Formula  Symmetry  System  measured  Theory  Remark  Magnetic moment [μ_B/atom]
tetragonal CsMn₂P₂  I4/mmm  -  -  DFT-LDA  doubtful: the run may have ended in a false, metastable or unconverged electronic or spin state  0.6
monoclinic O₈Ti₃W  C2/m  -  -  HSE06 hybrid DFT  -  0.2
orthorhombic Mo₂O₈VW  Pmmm  -  -  DFT (PBEsol)  -  0.0
WReSe2Te2  P3m1  -  -  rev-vdW-DF2  -  0.0
tetragonal Ba₂O₆SbV  P4/mmm  -  -  DFT (PBE)  -  0.1
hexagonal GeRu₂  P6₃/mmc  at 4.5 GPa  -  BLYP  -  0.2
orthorhombic CaCoGe₂  Immm  -  -  DFT (PBE)  -  0.0
rhombohedral AuFeMn₂O₆  R3  -  -  HSE06 hybrid DFT  -  0.1
orthorhombic lead iron tantalate  Pmm2  biaxial ε∥ = -2%, (010) plane  -  rSCAN  not the ground state  0.5
orthorhombic C₂Cr₃Ni₃Ta₆  Imm2  -  -  DFT (PBE)  -  0.0
monoclinic Fe₂NiPt  P2/m  biaxial ε∥ = +1.5%, (001) plane  -  RPBE  -  1.7
tetragonal FeMnSe₂  P4̄m2  -  -  rev-vdW-DF2  -  0.8
monoclinic Br₂Cl₂CoMn  C2/m  -  -  r2SCAN0  not the ground state  1.3
MnPt  P4/mmm  -  -  rSCAN  -  0.0
orthorhombic FeMnNi₃Pd₃  Pmmm  at 4.5 GPa  -  BLYP  -  1.2
tetragonal Co₂CuS₄Sc  P4/mmm  -  -  DFT (PBEsol)  -  0.2
Mn3Ni4Ge4  Immm  -  -  DFT (PBE)  -  0.9
MgNi2O3  P-3m1  -3% biaxial strain in the (0001) plane, other dimensions held  -  DFT (PBEsol)  -  0.7
tetragonal O₆Sr₂TaV  P4/mmm  -  -  DFT (PBE)  -  0.2
orthorhombic CoCu₃  Pmm2  -  -  vdW-DF  -  0.4
hexagonal ReS₂Se₂W  P6̄m2  at 4 GPa  -  DFT-LDA  -  0.0
rhombohedral BiFe₂O₆Ti  R3  -  -  r2SCAN meta-GGA  not the ground state  0.9
orthorhombic CoFe₃  Cmmm  +1.6% axial strain in the [100] direction  unstrained CoFe3 (phase not stated): saturation moment per atom = 2.5 μB (approximate peak value of Fe-Co alloys near this composition)  WC  -  2.2
rhombohedral CoFe  R3̄m  with the lattice vectors of PtFe  unstrained CoFe (Pm-3m): saturation moment per atom = 2.4 μB (nearly complete atomic order)  DFT (PBEsol)  -  2.2
polar corundum FeGaO₃  -  -  FeGaO3 (orthorhombic Pc2_1n, Pna21): saturation moment per atom = 0.09 μB (ceramic, 5 K, vibrating sample magnetometry)  SCAN  not the ground state  1.0
tetrataenite (FeNi)  -  biaxial ε∥ = -0.5%, (001) plane  unstrained Fe0.5Ni0.5 (alloy, Fm-3m): saturation moment per atom = 1.56 μB (single crystal, 300 K, disordered, volume magnetization)  DFT (PBE)  -  1.6
tetragonal FeNO₂Sr  P4/mmm  -  -  PBE+U  -  0.6
tetragonal Ag₂MnNi  P4/mmm  with the lattice vectors of MnNiZn₂  -  r2SCAN+rVV10  -  1.0
high-temperature trivanadium pentoxide  -  biaxial ε∥ = -2%, (001) plane  -  DFT-LDA  -  0.5
orthorhombic Ge₂MnNa₂O₆  Fdd2  -  -  r2SCAN meta-GGA  -  0.5
L12 Fe3Pd  Pm-3m  at 3 GPa  -  DFT (PBE)  -  2.1
Heusler Co₂MnSi  -  -  saturation moment per atom = 1.25 μB (Heusler L2_1, low temperature magnetometry)  r2SCAN meta-GGA  -  1.2